* RbCaF3 [Pm-3m]: optB86b-vdW V/N 17.7 Å3/atom [experiment: volume = 17.56 Å³/atom (diffraction)]
* Ni2TiSn [Fm-3m]: r²SCAN+D4 V/N 13.8 Å3/atom [experiment: volume = 14.11 Å³/atom (diffraction)]
* ZnBr2 [I4_1/acd]: vdW-DF-cx V/N 29.0 Å3/atom [experiment: volume = 29.42 Å³/atom (diffraction)]
* half-Heusler LiCdP: r²SCAN+D4 V/N 18.6 Å3/atom
* rutile (TiO2): HSEsol V/N 10.1 Å3/atom [experiment: volume = 10.41 Å³/atom (diffraction)]
* klockmannite CuSe [P63/mmc]: PET-OMat (a learned potential that was trained on PBE), at its own relaxed structure and not DFT's V/N 20.4 Å3/atom [experiment: volume = 19.31 Å³/atom (diffraction)]
* Tl2Hg3S4 [C2/c]: vdW-DF3-opt2 V/N 25.9 Å3/atom [experiment: volume = 25.07 Å³/atom (293 K, diffraction)]
* iridarsenite (IrAs2): MS2 V/N 17.2 Å3/atom [experiment: volume = 17.34 Å³/atom (diffraction)]
* δ-CsPbI3: r²SCAN+rVV10 V/N 44.4 Å3/atom [experiment: volume = 47.46 Å³/atom (295 K, diffraction)]
* tetragonal TlInTe2 [I4/mcm]: vdW-DF-cx V/N 31.7 Å3/atom [experiment: volume = 32.28 Å³/atom (diffraction)]
* Ba3Er2P4S16 [Pbcn]: BEEF-vdW V/N 26.0 Å3/atom [experiment: volume = 24.56 Å³/atom (293 K, diffraction)]
* α-MnS [Fm-3m]: PBE+D3 (remark: D3 may have made this false) V/N 16.0 Å3/atom [experiment: volume = 17.82 Å³/atom (diffraction)]
* Ba(N3)2 [P2_1/m]: revPBE V/N 17.8 Å3/atom
* CoGa3 [P4_2/mnm]: DFT-PBEsol V/N 15.2 Å3/atom [experiment: volume = 15.64 Å³/atom (diffraction)]
* Sc3CrO6 [R-3]: r²SCAN+rVV10 V/N 11.3 Å3/atom
* Ti3O5(OH)2 [C2/m]: optB88-vdW V/N 11.7 Å3/atom [experiment: volume = 11.31 Å³/atom (300 K, diffraction)]
* A15 Nb3Ge [Pm-3n]: hybrid DFT (HSE06) V/N 16.9 Å3/atom [experiment: volume = 17.25 Å³/atom (diffraction)]
* LuIr2 [Fd-3m]: optB88-vdW V/N 17.7 Å3/atom [experiment: volume = 17.30 Å³/atom (diffraction)]
* Ni2TaAl [Fm-3m]: DFT-PBE V/N 13.4 Å3/atom
* zinc-blende GaP [F-43m]: rVV10 V/N 21.1 Å3/atom [experiment: volume = 20.24 Å³/atom (diffraction)]
* La3Te4 [I-43d]: rev-vdW-DF2 V/N 31.8 Å3/atom [experiment: volume = 31.79 Å³/atom (diffraction)]
* RbCoF3 [Pm-3m]: DFT-PBE V/N 14.6 Å3/atom
* Na2Ti2Sb2O [I4/mmm]: RPBE V/N 21.5 Å3/atom [experiment: volume = 20.40 Å³/atom (diffraction)]
* Lu5Ge3 [P6_3/mcm]: hybrid DFT (HSE06) V/N 23.2 Å3/atom
* Sn4As3 [R-3m]: HSEsol V/N 24.7 Å3/atom [experiment: volume = 24.76 Å³/atom (diffraction)]
* C15 LuRh2 [Fd-3m]: hybrid DFT (HSE06) V/N 16.9 Å3/atom [experiment: volume = 17.04 Å³/atom (diffraction)]
* SmAlO3 [Pnma]: vdW-DF-cx V/N 10.5 Å3/atom [experiment: volume = 10.46 Å³/atom (diffraction)]
* beta-Na2S2: optB88-vdW V/N 21.9 Å3/atom [experiment: Na2S2 (R-3m): volume = 26.23 Å³/atom (diffraction)]
* Sm2Mn3Sb4S12 [C2/m]: MS2 V/N 21.6 Å3/atom [experiment: volume = 22.05 Å³/atom (293 K, diffraction)]
* CsCuZrS3 [Cmcm]: hybrid DFT (HSE06) V/N 24.2 Å3/atom
* X2 phase Y2SiO5: HSE06+D3 V/N 13.0 Å3/atom [experiment: volume = 13.83 Å³/atom (diffraction)]
* L12 ThRh3: vdW-DF-cx V/N 17.0 Å3/atom [experiment: volume = 18.17 Å³/atom (diffraction)]